According to GGA-PBEsol, half-Heusler MgAuSn in No. 216 has a volume of 22.0 Å^3/atom. When MgAuSn (F-43m) is measured, the volume is 21.95 Å³/atom (diffraction).

At the DFT-LDA level, Li2AgBi in No. 123 (P4/mmm ordering, 33% unlike pairs) shows a volume of 18.0 Å^3/atom. In experiments on Li2AgBi (F-43m), the volume is 19.10 Å³/atom (diffraction).

According to r2SCAN meta-GGA, Ru2PtNi in No. 156 (biaxially strained by -1% in the (0001) plane) has a volume of 13.2 Å^3/atom.

At the GGA-PBE level, GaAl2Sb3 in No. 8 (ordered variant in Imm2) shows a volume of 30.2 Å^3/atom.